First-principles data

DFT-PBEsol predicts that the (010) surface of CuIn2 (space group C2/m) (6.9 Å film) (remark: doubtful) has a density of states within about 0.2 eV of the Fermi level of 0.426 states/eV per atom.
As measured, ZnTe (P63mc) has a band gap of 2.3 eV (nanostructure, micro-photoluminescence of single nanowires at room temperature). LDA (VWN) predicts that hexagonal zinc telluride (space group P6_3mc) (+1% biaxial strain in the (0001) plane) has a computed widest gap near the Fermi level of 0.857 eV and a computed gap between filled and empty levels of 0.857 eV.
DFT-PBEsol gives ZrSi3C4 (space group P3m1) a volume of 11.7 Å³ per atom.
In experiments on Ir (Fm-3m), the Poisson's ratio is 0.26, the longitudinal speed of sound is 5.38 km/s (298 K), the transverse speed of sound is 3.29 km/s (polycrystal) and the Debye temperature is 425 K (A1). DFT-PBE predicts that fcc iridium (space group Fm-3m) has a Poisson's ratio (Hill average) of 0.239, a longitudinal speed of sound in a polycrystal of 5.420 km/s, a transverse speed of sound in a polycrystal of 3.172 km/s and an elastic Debye temperature of 429.3 K.
PET-OMat-S (machine-learned potential) gives MnFe2 (space group Cmmm) a volume of 11.2 Å³ per atom.
PBE+D3(BJ) gives Pt3TeSe5 (space group Cm) a lattice constant a of 11.77 Å, a lattice constant b of 3.824 Å and a lattice constant c of 8.202 Å.
DFT (r2SCAN) predicts that WMoGe2Si2(100) surface (space group Cmmm) (film thickness 9.3 Å) has a density of states within about 0.2 eV of the Fermi level of 0.502 states/eV per atom.
In the lab, GeSe (Pnma) shows a smallest direct gap of 1.15 eV (single crystal, room-temperature absorption). rev-vdW-DF2 predicts that orthorhombic germanium(II) selenide has a computed smallest direct gap of 0.880 eV.